Simulation summary

formula; symmetry; method; result; lab value
Zr2Pd2In; P4/mbm; DFT (r2SCAN); "density 8.76 g/cm³; energy above competing phases 9 meV/atom; cohesive energy 5.11 eV/atom; states at Fermi level 0.54 per eV per atom"; -
Li2EuBO4; I-42m; DFT (r2SCAN); net magnetic moment 0.8 μB per atom; -
Rb2Gd2Ti3O10; I4/mmm; DFT (PBE); "largest atomic moment 6.85 μB; magnetisation 0.00 T; lead of parallel spins over the best other order -2 meV per magnetic atom"; -
rucklidgeite (PbBi2Te4); R-3m; DFT (PBE); volume 36 Å³ per atom; -
Te5O4F22; I4/mmm; DFT (r2SCAN); volume 21 Å³ per atom; Te5O4F22 (I41/a): volume = 15.81 Å³/atom (diffraction)
antifluorite Na2Se; Fm-3m; r2SCAN+rVV10; "density 2.70 g/cm³; energy above competing phases -229 meV/atom; cohesive energy 2.91 eV/atom"; density = 2.625 g/cm³ (283 K), cohesive energy = 2.72 eV per atom (heats of formation)
O3-NaTiO2; -; r2SCAN+U; net magnetic moment 0.0 μB per atom; -
Rb2PdF5; P4/mmm; hybrid DFT (HSE06); theoretical band gap 3.0 eV; -